Simulation summary

orthorhombic TiLuNO2 (No. 24) by r2SCAN+rVV10 → volume per atom 11.1 Å³/atom
orthorhombic Zn5CaO6 (No. 21) by rigid-ion Morse (force field) → G_VRH 24.45 GPa, Hill Young's modulus EH 69.05 GPa, Poisson's ratio (Voigt–Reuss–Hill average) 0.412, isotropic aggregate VP 5.667 km s⁻¹, transverse elastic wave velocity in the polycrystal 2.190 km s⁻¹, Debye temperature ΘD from the average sound velocity 318.0 K
orthorhombic AuCdSr2 (No. 38), in the Sr2MgAu lattice by HSEsol → theoretical E_gap 0.00 eV
cubic MgCaGe (No. 216) by HSE06 → theoretical direct gap Eg,dir 1.734 eV
Zr3Ni2Ga (P4/mmm) by BEEF-vdW → formation enthalpy -0.42 eV/atom
thortveitite-type Sc2Ge2O7 (C2/m), +3% biaxial strain in the (100) plane by rigid-ion Morse (force field) → strain energy 17.76 meV atom⁻¹, direction-averaged in-plane stress σip (positive for tension) 7.322 GPa
cubic TiRu2Ta (No. 225) by PBEsol → electron-phonon mass enhancement parameter λ 0.792, mean free path of electrons at room temperature 4.186 nm
hcp Au (P63/mmc), -1% uniaxial strain along [11-20] by OFR2 → volume per atom 17.2 Å³/atom; vs measured: unstrained Au (P63/mmc): volume 17.77 Å³/atom (diffraction)